{"formula": "Ni2ZrSn", "sg": "Fm-3m", "lab value": "volume = 15.45 Å³/atom (diffraction)", "xc": "r2SCAN+rVV10", "cell volume per atom [Å3/atom]": 15.2}
{"formula": "NiPt(CN)6", "sg": "Fm-3m, no. 225", "xc": "r2SCAN+rVV10", "bulk modulus B [GPa]": 65}
{"formula": "CsH4F5", "sg": "Fdd2, no. 43", "xc": "r²SCAN", "calculated band-gap energy [eV]": 8.22}
{"formula": "Rb2ThI6", "sg": "Fm-3m, no. 225", "xc": "r2SCAN+rVV10", "calculated band-gap energy [eV]": 3.40}